Formula & Space group & System & measured & Functional & Volume [Å³ per atom] \\
\hline
ordered In0.75Ga0.25P & P3m1 & +2% uniaxial strain along [1-100] & - & r2SCAN & 25 \\
LaCo2As2 & I4/mmm & +3% biaxial strain in the (001) plane & unstrained LaCo2As2 (I4/mmm): volume = 17.21 Å³/atom (298 K, diffraction) & LDA & 17 \\
ScGaO3 & R32 & at 16 GPa & - & PBEsol+D3(BJ) & 10 \\
WMoAgAl5 & P4/mmm & +1.2% biaxial strain in the (100) plane & - & optB88-vdW & 16 \\
Ti3CN2 & P-3m1 & +1.6% biaxial strain in the (0001) plane & - & PBEsol & 10 \\
Ba3B2As4 & P212121 & at 6 GPa & - & PET-OMat-S (machine-learned potential) & 27 \\
wurtzite GaN & P63mc & - & volume = 11.52 Å³/atom (diffraction) & revTPSS & 12 \\
ordered Sn0.25Si0.75C & P-43m & +1.6% uniaxial strain along [111] & - & r2SCAN & 12 \\
B8 aluminum phosphide & - & +0.5% biaxial strain in the (0001) plane & - & PBE & 16 \\
Cd4SSeTe2 & Pm & at 2 GPa & - & LDA & 29 \\
tetragonal NaNbO3 & P4/mbm & - & NaNbO3 (Pbcm): volume = 11.89 Å³/atom (diffraction) & r2SCAN & 12 \\
alpha-gallium & - & - & volume = 19.59 Å³/atom (diffraction) & PBE+D3 & 20 \\
D019 Ti3Sn & - & - & - & PET-OMat-S (machine-learned potential) & 18 \\
NbW2MoSi8 & Cmmm & - & - & SCAN & 14 \\
W2SSeTe2 & P3m1 & +3% biaxial strain in the (0001) plane & - & SevenNet-0+D3(BJ) (machine-learned potential) & 22 \\
NaZnAs & P4/nmm & +2.25% biaxial strain in the (001) plane & - & r2SCAN & 21 \\
KRbCd2O3 & R-3m & - & - & PBE & 30 \\
Ti4InAlN2 & P-6m2 & - & - & MACE-MPA-0 (machine-learned potential) & 14 \\
Mg2InVO6 & Cc & +2% biaxial strain in the (001) plane & - & PET-OMAD-S (machine-learned potential) & 12 \\
KCNTe & Pbcm & - & - & PET-OMAD-S (machine-learned potential) & 25 \\
Ag5LiF6 & P-3m1 & -3% biaxial strain in the (0001) plane & - & PET-MAD-S 1.6 (machine-learned potential) & 13 \\
CdCuSn2O6 & R3 & - & - & PBE & 13 \\
ordered Si2.5Ge0.5C2 & Cm & - & - & GFN1-xTB (tight binding) & 13 \\
AlB3N4 & Imm2 & at 0.5 GPa & - & PET-MAD-S 1.6+D3(BJ) (machine-learned potential) & 10 \\
Al4Bi2AsSb & P-42m & - & - & PET-OMAD-S (machine-learned potential) & 29 \\
molybdenum dioxide (MoO2) & P-3m1 & - & MoO2 (P21/c): volume = 10.83 Å³/atom (diffraction) & r2SCAN+D3(BJ) & 12 \\
B2 IrAl & Pm-3m & - & - & PBE & 14 \\
CuIn2 & P-3m1 & at 1 GPa & - & PBEsol & 20 \\
W3Ag & Cmmm & - & - & EAM (force field) & 17 \\
Ta3FeS6 & P6322 & - & - & PET-OMat-S (machine-learned potential) & 17 \\
B2 CoFe & - & at 10 GPa & CoFe (Pm-3m) at ambient pressure: volume = 11.66 Å³/atom (diffraction) & SevenNet-l3i5 (machine-learned potential) & 10 \\
beta-mercury sulfide & F-43m & - & volume = 25.05 Å³/atom (diffraction) & MACE-MPA-0+D3(BJ) (machine-learned potential) & 26 \\